| compound | symmetry | system | method | remark | result | measured |
|---|---|---|---|---|---|---|
| Na2Li2RuO4 | C2/m | Pb substituting for Li, 1 in 6 | r²SCAN+rVV10 | not the ground state | total spin moment per cell 5 μ_B; maximum atom-resolved spin moment 1.245 μ_B | - |
| MgZrPd | P31m | Nb substituting for Zr, 1 in 9 | r²SCAN+SOC | - | mean density of states in a window of roughly ±0.4 eV centred on E_F 0.768 states/eV per atom | - |
| rhombohedral Cu4GaP10 | R3m, No. 160 | neutral copper-site vacancy (V_Cu) (6-fold site), 30-atom cell, from the pure elements | HSE06 | doubtful: it includes the strain energy of another functional's geometry | formation energy E_f 1.9 eV | - |
| tetragonal Ir2CuZn5 | I4/mmm, No. 139 | cadmium substitutional on zinc (Cd_Zn) (next to 2 Cu, 4 Ir and 6 Zn), 1 in 20 | r2SCAN | - | unit-cell edge length a 5.366 Å; c 7.493 Å; average bond length at the dopant site (12 nearest neighbors) 2.725 Å; ΔV_atom/V_atom 1.459 % | - |
| rhombohedral Zr3TiN | R-3m, No. 166 | selenium substitutional on nitrogen (Se_N), 1 in 7 | PBEsol | - | substitutional energy 3.4 eV | - |
| hexagonal Hf3Cr3As2P | P-6, No. 174 | - | PBEsol | - | formation energy from the elements -0.7 eV/atom | - |
| monoclinic Bi2Sb4Se3Te6 | Cm, No. 8 | free-standing 2D crystal, 2 layers | r²SCAN+D3(BJ)-ATM | doubtful | electron affinity (EA) 4.5 eV | - |
| hexagonal Sc10Ge3Te3 | P-62m, No. 189 | neutral scandium-on-tellurium antisite defect (Sc_Te), 32-atom cell | HSE06 | - | mean density of states in a window of roughly ±0.4 eV centred on E_F 0.632 states/eV per atom | - |
| orthorhombic HfZr2Ni4Ge2Si2 | Immm, No. 71 | - | HSE06 | - | calculated E_g 0.0 eV | - |
| Ga5Al7 | C2/m | (100) surface, 19.7 Å film | vdW-DF-cx | - | work function Φ 4.1 eV | - |
| orthorhombic HfSnS4 | Pmc2_1, No. 26 | free-standing 2D crystal, 3 layers | r²SCAN+rVV10 | - | calculated E_g 0.7 eV | - |
| trigonal MgCd3SeTe3 | P3m1, No. 156 | (11-20) surface plane, 6.8 Å film | HSE06 | - | calculated E_g 2.7 eV | - |
| InSn3 | I4/mmm | Ag substituting for In, 1 in 9 | HSE06 | - | substitutional energy 0.2 eV | - |
| hexagonal Mg14NiSn | P-6m2, No. 187 | neutral carbon interstitial defect (C_i), 32-atom cell, from the pure elements | MACE-MPA-0 (machine-learned potential) | doubtful: the cells may differ in a second way, such as a distortion that only some of them made, so their differences needn't come from the stated change | formation energy E_f 0.9 eV | - |
| orthorhombic MgPtPdAg | Pmmm, No. 47 | neutral magnesium-on-platinum antisite defect (Mg_Pt), 32-atom cell | r2SCAN | - | average outward movement of the atoms coordinating the defect site 0.024 Å; maximum atomic displacement in the host lattice 0.139 Å | - |
| Co3Pt | I4/mmm | (100) surface, 3.6 Å film | HSEsol | - | calculated E_g 0.0 eV | - |
| trigonal Ac2SiBr2 | P-3m1, No. 164 | free-standing 2D crystal, 2 layers | HISS | - | VBM depth below vacuum 5.1 eV | - |
| trigonal Pd2Si | P31m, No. 157 | tin substitutional on silicon (Sn_Si) (site 2 of 2), 1 in 9 | MS1 | - | mean density of states in a window of roughly ±0.4 eV centred on E_F 0.202 states/eV per atom | - |
| orthorhombic YRhGa | Pnma, No. 62 | (010) surface plane, 6.4 Å film | PET-OMAD-S (machine-learned potential) | - | γ_surf 1.4 J m-2 | - |
| monoclinic Ti4W | P2_1/m, No. 11 | (001) surface plane, 20.7 Å film | r²SCAN+SOC | - | calculated E_g 0.0 eV | - |
| monoclinic MgZn5O6 | Pm, No. 6 | silver substitutional on zinc (Ag_Zn) (site 3 of 5), 1 in 10 | DD-RSH-CAM | - | total spin moment per cell 1 μ_B; maximum atom-resolved spin moment 0.398 μ_B | - |
| tetragonal CoPtPdCu | P4mm, No. 99 | lithium substitutional on copper (Li_Cu), 1 in 8 | r2SCAN | - | substitutional energy -0.7 eV | - |
| enargite-type Cu3PSe4 | - | carbon substitutional on phosphorus (C_P), 1 in 4 | r²SCAN+SOC | - | calculated widest gap in the density of states around E_F 0.367 eV; calculated HOMO-LUMO gap 0.000 eV | undoped Cu3PSe4 (Pmn21): band gap 1.35 eV (optical band gap) |
| monoclinic Cu2Cr3TaS8 | P2/m, No. 10 | titanium substitutional on chromium (Ti_Cr) (site 2 of 2), 1 in 6 | r2SCAN | not the ground state; doubtful: it includes the strain energy of another functional's geometry | substitutional energy -1.4 eV | - |